DFT results

DFT-r2SCAN gives Ag6Cu [R-3] a density of states within about 0.2 eV of the Fermi level of 0.255 states/eV per atom, a shear modulus (Hill average) of 28.04 GPa, a Young's modulus (Hill average) of 77.48 GPa, an elastic constant C11 of 157.6 GPa, an elastic constant C12 of 88.42 GPa and an elastic constant C13 of 79.40 GPa.

In the lab, BaCoS2 (P4/nmm) shows an ordered moment of 3 μB (for Co, roughly, by neutron diffraction, on a powder). MS-PBEl predicts that tetragonal BaCoS2 has a density of states within about 0.2 eV of the Fermi level of 0.551 states/eV per atom, a spin polarisation near the Fermi level of -29.72 % and a largest spin moment on one atom of 1.691 μB.

DFT-r2SCAN predicts that SbBPAs [R3m] has a density of states within about 0.2 eV of the Fermi level of 0.217 states/eV per atom and a mean Fermi velocity of 13.43 10⁵ m/s.

DFT-HSE06 gives V6NiBi2 [P-62m] a density of states within about 0.2 eV of the Fermi level of 0.483 states/eV per atom.

WC+SOC gives L12 TaCo3 [Pm-3m] a density of states within about 0.2 eV of the Fermi level of 0.975 states/eV per atom and a mean Fermi velocity of 2.523 10⁵ m/s.

DFT-r2SCAN gives Ir4Co5Ni [P-6m2] a density of states within about 0.2 eV of the Fermi level of 0.979 states/eV per atom, a spin polarisation near the Fermi level of -17.07 % and a largest spin moment on one atom of 2.050 μB.

r2SCAN+rVV10 gives CoRu2Au [P4/mmm] a density of states within about 0.2 eV of the Fermi level of 0.956 states/eV per atom, a mean Fermi velocity of 3.620 10⁵ m/s, a spin polarisation near the Fermi level of 9.04 % and a largest spin moment on one atom of 1.991 μB.

DFT-HSE06 predicts that MnFe2 [Cmcm] has a density of states within about 0.2 eV of the Fermi level of 0.750 states/eV per atom.

BEEF-vdW predicts that Ti3Sn [Cmcm] (+3.38% shear strain between [100] and [010]) has a density of states within about 0.2 eV of the Fermi level of 1.040 states/eV per atom.

MVS gives Cu3Ge [P63/mmc] a density of states within about 0.2 eV of the Fermi level of 0.249 states/eV per atom.

DFT-HSE06 gives Pd3Cu2In2 [R-3m] (-1% isotropic strain within the (0001) plane) a density of states within about 0.2 eV of the Fermi level of 0.281 states/eV per atom, an energy relative to the unstrained cell of 2.689 meV/atom and a mean in-plane stress, positive in tension of -2.743 GPa.

DFT-r2SCAN gives CuAl2-type Mo2B a density of states within about 0.2 eV of the Fermi level of 0.644 states/eV per atom.

DFT-PBEsol predicts that WAs [P4/nmm] has a density of states within about 0.2 eV of the Fermi level of 0.446 states/eV per atom, a mean Fermi velocity of 6.431 10⁵ m/s, a Poisson's ratio (Hill average) of 0.277, a longitudinal speed of sound in a polycrystal of 4.992 km/s, a transverse speed of sound in a polycrystal of 2.774 km/s and an elastic Debye temperature of 369.3 K.

DFT-PBEsol gives WPt3 [P63/mmc] (lattice fixed to that of WRh3) a density of states within about 0.2 eV of the Fermi level of 0.591 states/eV per atom.

In the lab, U2AsN2 (P-3m1) shows an ordered moment of 1.6 μB (for U, 4 K, neutron diffraction). DFT-HSE06 predicts that U2AsN2 [P-3m1] has a density of states within about 0.2 eV of the Fermi level of 0.322 states/eV per atom, a spin polarisation near the Fermi level of 100 % and a largest spin moment on one atom of 1.310 μB.

r2SCAN-L gives C54 TiGe2 [Fddd] a density of states within about 0.2 eV of the Fermi level of 0.357 states/eV per atom.